| compound | symmetry | system | method | remark | result | observed |
|---|---|---|---|---|---|---|
| orthorhombic PtFeRuV | Pmmm | - | DFT (PBEsol) | doubtful | mean density of states in a window of roughly ±0.4 eV centred on EF 0.886 states/eV per atom; electron spin polarization in an energy window around EF -19.81 %; highest spin moment of any atom 1.797 μ_B | - |
| rhombohedral tantalum diselenide (TaSe2) | R-3m | 2D slab, 2 layers | vdW-DF2 | - | mean density of states in a window of roughly ±0.2 eV centred on EF 0.701 states/eV per atom | - |
| trigonal Zn2CaSrSi2 | P-3m1 | neutral zinc on the silicon site, 24-atom cell, from the pure elements | r2SCAN+SOC | - | energy of formation 1.2 eV | - |
| monoclinic Ni2ZrHf2Si3 | C2/m | - | DFT (PBEsol) | - | mean density of states in a window of roughly ±0.4 eV centred on EF 0.546 states/eV per atom | - |
| tetragonal InNi3 | I4/mmm | - | vdW-DF-C09 | doubtful: it includes the strain energy of another functional's geometry | ΔEf 0.0 eV/atom | InNi3 (P63/mmc): formation enthalpy = -46.93 kJ/mol, or -0.1216 eV/atom (298.15 K, experimental value quoted from Schmid) |
| tetragonal NbTi2Ge2 | P4/mbm | (100) surface plane, 13.6 Å film | DFT (PBEsol) | - | calculated band-gap energy 0.0 eV | - |
| orthorhombic AuNb | Cmme | - | SevenNet-l3i5 (machine-learned potential) | doubtful: it relaxed to a cell whose proportions differ from the given one's by over 8% | average volume per atom 18 Å3/atom | - |
| CaZnGe | P31m | neutral Zn-on-Ge antisite (3-fold site), 27-atom cell | DFT-LDA | - | mean density of states in a window of roughly ±0.4 eV centred on EF 0.256 states/eV per atom | - |